At the DFT-PBE level, half-Heusler MnPdSb shows a magnetic moment per atom of 1.38 μB per atom. Experimentally, MnPdSb (F-43m) has a saturation moment per atom of 1.32 μB (C1b).
According to DFT-PBEsol, tetragonal O5 W1 Zr1 (I4mm) (at 4.5 GPa) has a calculated bandgap energy of 1.46 eV.
According to PET-OMat-S (machine-learned potential), trigonal Lu1 O3 Y1 (P3m1) (-1% biaxial strain in the (0001) plane) has a mean atomic volume of 13.1 Å^3/atom.
According to DFT-PBE, orthorhombic Cd2 Mg2 S3 Se1 (Cmmm) (+1% biaxial strain in the (010) plane) has a cell length a of 7.777 angstrom, a b of 10.83 angstrom, a lattice parameter c of 3.886 angstrom, a density ρ of 4.551 g cm⁻³, an average nearest-neighbour interatomic distance of 2.700 angstrom and a shortest Cd nearest-neighbour distance of 2.676 angstrom.
At the MACE-MPA-0 (machine-learned potential) level, orthorhombic CsPbBr3 shows a mean atomic volume of 40.8 Å^3/atom. In the lab, it shows a volume of 39.83 Å³/atom (diffraction).
According to DFT-PBEsol, Ni6GeSi5 (Pmm2) (-1.2% biaxial strain in the (001) plane) has a longest Si–neighbour distance in the first coordination sphere of 2.696 angstrom and an out-of-plane strain normal to (001) of 0.739 %.
According to r²SCAN+D3(BJ)-ATM, trigonal B1 Ga1 N1 P1 (P3m1) has a formation energy from the elements of -0.53 eV per atom.
According to mBJ, rhombohedral Cd1 Mn3 Te4 (R3m) (+0.8% biaxial strain in the (0001) plane) has a magnetic moment per atom of 1.88 μB per atom.
According to DFT-PBE, tetragonal Si3 Ti1 V4 (I4/mcm) (+3% biaxial strain in the (001) plane) has an E_strain of 28.28 meV atom⁻¹ and a mean in-plane stress σ∥ (positive = tensile) of 10.90 GPa.
At the DFT-PBEsol level, LiC (Immm) (+2% biaxial strain in the (010) plane) (remark: without LO-TO splitting) shows a highest phonon wavenumber at q = 0 (without LO–TO splitting) of 1886 1/cm. Measurements on unstrained LiC (Immm) find a highest zone-centre phonon of 1872 cm⁻¹ (powder, Raman at room temperature).
At the HSE06@PBE level, a 2D slab of Al6 S2 Se1 Te3 (remark: doubtful) shows a CBM depth below vacuum of 3.49 eV.
According to GW (G₀W₀@PBE), ZrO2 (P42/nmc) (at 3 GPa) has a calculated smallest valence-to-conduction band gap at the same k-point of 5.692 eV. In experiments on ZrO2 (tetragonal, P42/nmc), the smallest direct gap is 5.87 eV (film, nanostructure, 5 nm layers in Al2O3 nanolaminate, Al2O3 absorption subtracted, optical transmission and reflection).
At the DFT-r2SCAN level, monoclinic Ge3 Mo2 Si1 (Pm) (+3% biaxial strain in the (001) plane, other dimensions held) shows an average nearest-neighbour interatomic distance of 2.618 angstrom, a shortest Si nearest-neighbour distance of 2.551 angstrom and a longest Si–neighbour distance in the first coordination sphere of 3.100 angstrom.
According to DFT-PBE, tetragonal Cd3 Se1 Te2 (I-4m2) has a mean atomic volume of 34.2 Å^3/atom.
At the r²SCAN+D3(BJ) level, antifluorite Li2Te (Fm-3m) (at 1.5 GPa) shows an effective mass of electrons of 0.34 m_e.
According to SevenNet-l3i5 (machine-learned potential), hexagonal As1 Mn2 N1 (P-6m2) has a formation energy from the elements of -0.16 eV per atom.